Calculated properties

At the PET-MAD-S 1.6 (machine-learned potential) level, Al6P5Sb in Pmm2, #25 shows a volume of 21.8 Å³/atom.
According to MACE-MPA-0 (machine-learned potential), In2Sc3GaN6 in Cm, #8 has a volume of 14.5 Å³/atom.
According to DFT-PBEsol, Ti3CrMo2N6 in P-6, #174 has a volume of 10.0 Å³/atom.
At the DFT-PBEsol level, Hf5C2N3 in I4/mmm, #139 shows a volume of 11.7 Å³/atom.
According to DFT-PBE, OsFe2NiB4 in Pm, #6 has a volume of 8.6 Å³/atom.
At the MACE-MPA-0 (machine-learned potential) level, YNbO4 in P21 shows a volume of 12.5 Å³/atom. Experimentally, YNbO4 (C2/c) has a volume of 12.36 Å³/atom (diffraction).
According to SevenNet-l3i5 (machine-learned potential), PtNiSi2 in Pmc21, #26 has a volume of 13.7 Å³/atom.
At the PET-OMat-S (machine-learned potential) level, tungsten mononitride in P63mc, #186 shows a volume of 11.9 Å³/atom. Measurements on WN (P-6m2) find a volume of 10.23 Å³/atom (diffraction).
According to DFT-PBEsol, PbAlGaO4 in Cc has a volume of 14.6 Å³/atom.
At the PBEsol+D3 level, Janus SnSSe in P3m1 shows a volume of 23.2 Å³/atom.
According to DFT-PBEsol, CaMgZn2Sn2Se8 in C2, #5 has a volume of 27.8 Å³/atom.
At the DFT-PBE level, alpha′-digallium trisulfide in Cc, #9 shows a volume of 22.8 Å³/atom. When Ga2S3 (Cc) is measured, the volume is 21.34 Å³/atom (294 K, diffraction).
According to DFT-PBEsol, BaAg2SnS4 in I222 has a volume of 24.2 Å³/atom. As measured, it has a volume of 24.78 Å³/atom (diffraction).
According to DFT-PBEsol, Cu2GaBS4 in I-4 has a volume of 15.9 Å³/atom.
According to PBE+D3(BJ), NbMo2S6 in Cm has a volume of 17.3 Å³/atom.
At the MACE-MPA-0 (machine-learned potential) level, ordered Na0.5Li0.5Ta0.75Nb0.25O3 in R3, #146 shows a volume of 11.8 Å³/atom.